Q: What does DFT-PBE give for Si2CGe in P-4m2, No. 115 (-2% biaxial strain in the (001) plane)?
A: The DOS near EF (about ±0.2 eV) is 0.242 states/eV per atom, the E(ε) − E(0) is 8.622 meV atom⁻¹ and the ⟨σ∥⟩ (tension positive) is -3.845 GPa.

Task: estimate the DFT (LDA) result for ordered Sn0.5Ge0.5Te in Imma, No. 74.
Answer: cell volume per atom 28.0 Å3/atom

Q: What does DFT-PBE give for CdTe (+3% biaxial strain in the (111) plane)?
A: The lowest optical phonon frequency at Γ (imaginary shown as negative) is 119.0 cm-1.

Q: What does DFT-PBEsol give for Ga4Al2PAs5 in Cm, No. 8?
A: The formation energy per atom is -0.37 eV/atom.

Q: What does DFT-PBEsol give for FeCoPtNi in Pmmm, No. 47?
A: The net magnetization is 1.40 μ_B/atom.
In experiments on FeCoPtNi (alloy, Fm-3m), the saturation moment per atom is 1.452 μB (50 K, isothermal magnetization).

Task: estimate the DFT-r2SCAN result for ZrSiO4 in Cmmm, No. 65 (remark: without LO-TO splitting).
Answer: maximum zone-center phonon frequency (no LO-TO splitting) 856 cm-1
When ZrSiO4 (zircon, tetragonal, I41/amd) is measured, the highest zone-centre phonon is 1008 cm⁻¹ (Raman spectroscopy).

Q: What does PET-OMAD-S (machine-learned potential) give for HfMoCN in P3m1, No. 156 (remark: without LO-TO splitting)?
A: The maximum zone-center phonon frequency (no LO-TO splitting) is 706 cm-1.

Task: estimate the DFT (LDA) result for Ag in I4/mmm, No. 139.
Answer: DOS near EF (about ±0.2 eV) 0.283 states/eV per atom and average band velocity magnitude at EF 13.81 10⁵ m/s

Task: estimate the DFT-PBEsol result for Ga5ScN6 in P3m1.
Answer: electron band mass 0.19 mₑ

Q: What does DFT-PBE give for CuS in P42/mmc, No. 131 (+0.5% uniaxial strain along [110])?
A: The DOS near EF (about ±0.2 eV) is 0.398 states/eV per atom, the average band velocity magnitude at EF is 6.138 10⁵ m/s, the E(ε) − E(0) is 0.004 meV atom⁻¹ and the σ_uniaxial (tensile > 0) is 0.064 GPa.

Task: estimate the vdW-DF-C09 result for CdCl2-type CoCl2 in R-3m, No. 166 (+1.6% uniaxial strain along [11-20]).
Answer: lowest optical phonon frequency at Γ (imaginary shown as negative) 164.4 cm-1

Q: What does GFN1-xTB (tight binding) give for Ga5BN6 in R3, No. 146?
A: The cell volume per atom is 11.4 Å3/atom.

Q: What does DFT (LDA) give for ordered LiCl0.5I0.5 in R-3m, No. 166 (-3.6% biaxial strain in the (10-10) plane, other dimensions held)?
A: The static relative permittivity is 11.5.

Q: What does SevenNet-l3i5 (machine-learned potential) give for GaBP2 in P-4m2, No. 115?
A: The lowest optical phonon frequency at Γ (imaginary shown as negative) is 83.08 cm-1.

Task: estimate the SevenNet-l3i5 (machine-learned potential) result for Ti2MnIr in P4/mmm, No. 123.
Answer: formation energy per atom -0.67 eV/atom

Q: What does vdW-DF-cx give for LuIn2GaO6 in R3, No. 146?
A: The electron band mass is 0.23 mₑ.